GFN1-xTB (tight binding) gives ordered Si0.625Ge0.375 (space group P-43m) a volume of 22.8 Å³ per atom.

GGA-PBEsol predicts that a (010)-oriented Cd2Zn2Se3Te surface (space group Cm) (6.3 Å film) has a mean distance to the nearest neighbour of 2.485 Å, a distance between the film's outermost nuclei of 5.003 Å and a shortest distance between two atoms of 2.379 Å.

r²SCAN gives V_Zr[0] in Zr6AlSn (space group Pm-3) (32-atom cell) a mean outward shift of the defect site's first shell of neighbours of -0.006 Å and a largest shift of a host atom of 0.252 Å.

GGA-PBE predicts that δ-WN (space group P-6m2) has a lattice constant a of 2.868 Å, a lattice constant c of 2.902 Å, a density of 15.89 g/cm³, a mean distance to the nearest neighbour of 2.202 Å and a shortest distance between two atoms of 2.202 Å. Experimentally, it has a = 2.893, c = 2.826 Å (hexagonal, WC type (Bh), possibly oxygen-containing) and a density of 15940 kg/m³ (hexagonal).

PBE+D3(BJ) gives a two-dimensional structure of NbMoSe4 (space group Pmmn) (1 layer) a work function of 5.46 eV.

PET-OMAD-S (machine-learned potential) predicts that Sn3PbSe4 (space group Pm-3m) has a volume of 26.9 Å³ per atom.

rSCAN predicts that GeBiSbSe4 (space group R3m) (remark: doubtful: it includes the strain energy of another functional's geometry) has a formation energy of -0.26 eV per atom.

GGA-PBE gives O_i[0] in tetragonal argentic oxide (32-atom cell, Ag-rich) (remark: doubtful: it includes the strain energy of another functional's geometry) a formation energy of 1.58 eV.

WC gives the (010) surface of GeSiO4 (space group Pc) (14.3 Å film) an electron affinity of 4.99 eV.

GGA-PBEsol predicts that a (010)-oriented LiCaN surface (space group Pnma) (5.4 Å film) has an electron affinity of 2.71 eV.

GGA-PBEsol gives a (110) film of MnCoPtNi (about 8 Å thick (on the ordered crystal's own axes)) a density of states within about 0.2 eV of the Fermi level of 1.123 states/eV per atom, a spin polarisation near the Fermi level of -34.81 % and a largest spin moment on one atom of 3.573 μB.

GGA-PBEsol predicts that ordered Cd0.5Zn0.5O (space group P-4m2) has a theoretical band gap of 0.00 eV.

r²SCAN predicts that a neutral Pt vacancy in half-Heusler LaPtBi (space group F-43m) (24-atom cell) has a mean outward shift of the defect site's first shell of neighbours of -0.030 Å and a largest shift of a host atom of 0.113 Å.

PBE+D3(BJ) gives a neutral Nb vacancy in NbWSe4 (space group P-6m2) (24-atom cell) a mean outward shift of the defect site's first shell of neighbours of 0.004 Å and a largest shift of a host atom of 0.065 Å.

GGA-PBE predicts that ordered CsBr0.5Cl0.5 (space group Fm-3m) has an electron effective mass of 0.34 electron masses.

GGA-PBEsol predicts that a (010)-oriented PdAuSn8 surface (space group C222) (5.8 Å film) has a mean distance to the nearest neighbour of 2.752 Å, a distance between the film's outermost nuclei of 2.755 Å and a shortest distance between two atoms of 2.743 Å.

rev-vdW-DF2 gives V_Mo[0] (next to 2 S and 4 Se) in ordered MoS0.5Se1.5 (space group Imm2) (24-atom cell, from the pure elements) a formation energy of 5.56 eV.

PET-OMat-S (machine-learned potential) gives In2GaAl3SbAs5 (space group Cm) a formation energy of -0.31 eV per atom.

optB88-vdW predicts that ordered Hf0.75Zr0.25O2 (space group I-42m) (remark: doubtful) has a hole mass (harmonic mean over directions) of 1.221 m_e.

GGA-PBE gives a neutral Ga vacancy (next to 8 Ga, 2 Nb and 2 Ta) in TaNbGa6 (space group C2/m) (24-atom cell, from the pure elements) a formation energy of 0.94 eV.

r²SCAN predicts that the (100) surface of K5Cl3Br2 (space group C2/m) (19.9 Å film) has an electron affinity of 2.14 eV.

LDA gives a (010) slab of Ta2O5 (ditantalum pentoxide) (space group Pmmn) (13.0 Å film) (remark: doubtful: the cell's symmetry or starting geometry may have kept it from a lower structure) a theoretical band gap of 0.74 eV. Experiment gives bulk Ta2O5 (phase not stated) a band gap of 4.1 eV (approximate value).

HSE gives TiO2 (titanium(IV) oxide) (space group P3_121) a theoretical band gap of 4.90 eV. As measured, TiO2 (anatase, I41/amd) has a band gap of 3.2 eV.

GLLB-SC predicts that a two-dimensional structure of ordered Mg0.5Cd0.5Cl2 (space group C2/m) (3 layers) has a theoretical band gap of 6.55 eV.